DFT results

Q: What does DFT-PBEsol give for Li5Mg24 (I-43m)?
A: The V/N is 22.9 Å3/atom.

Q: What does DFT-r2SCAN give for CrTiN2 (R-3m)?
A: The density is 5.79 g cm⁻³, the energy relative to the most stable decomposition products is 29 meV/atom, the E_coh is 5.81 eV/atom and the density of states at the Fermi energy is 0.25 per eV per atom.

Task: estimate the DFT-HSE06 result for LiMgP (P4/nmm).
Answer: calculated E_gap 2.25 eV
In the lab, LiMgP (cubic MgAgAs type (C1b, half-Heusler), F-43m) shows a band gap of 2.3 eV (powder, 300 K, UV-Vis diffuse reflectance).

Q: What does r2SCAN+rVV10 give for ClIn (P2₁3, No. 198)?
A: The calculated E_gap is 2.56 eV.

Q: What does DFT-r2SCAN give for B₂LuNi₂Rh (Imma, No. 74)?
A: The elastic shear modulus is 122 GPa and the Young's modulus E is 310 GPa.

Q: What does DFT-r2SCAN give for Cr₂F₇ (P-1, No. 2)?
A: The calculated E_gap is 0.09 eV.

Q: What does DFT-r2SCAN give for CeO₄Sr₂ (Pbam, No. 55)?
A: The ΔEf is -3.33 eV/atom.

Task: estimate the DFT-PBE result for AuK₂ (I4/mmm, No. 139).
Answer: net spin moment 0.00 Bohr magnetons per atom